GGA-PBEsol run on 4H-germanium carbide (space group No. 186), initial space group P63mc, form 2 finished: cell volume per atom = 12 Å³/atom
r2SCAN+rVV10 run on PbHgSe2 (space group P-6m2) finished: cell volume per atom = 36 Å³/atom
PW91 run on nickel disilicide (space group No. 225), at 9 GPa finished: cell volume per atom = 13 Å³/atom [experimental value: NiSi2 (Fm-3m) at ambient pressure: volume 13.17 Å³/atom (diffraction)]
LAK run on La2AgInSb4 (space group No. 115) finished: cell volume per atom = 30 Å³/atom
PET-OMat-S (machine-learned potential) run on FeCoB2 (space group No. 119), -1% [100] uniaxial strain finished: cell volume per atom = 8 Å³/atom
GGA-PBEsol run on YAlO3 (space group I4/mcm) finished: cell volume per atom = 10 Å³/atom [experimental value: YAlO3 (P63/mmc): volume 12.34 Å³/atom (diffraction)]
PBEsol+D3 run on In2SbAs (space group P-4m2) finished: cell volume per atom = 31 Å³/atom
GGA-PBE run on TiCu (space group No. 166) finished: cell volume per atom = 15 Å³/atom [experimental value: TiCu (P4/mmm): volume 14.08 Å³/atom (diffraction)]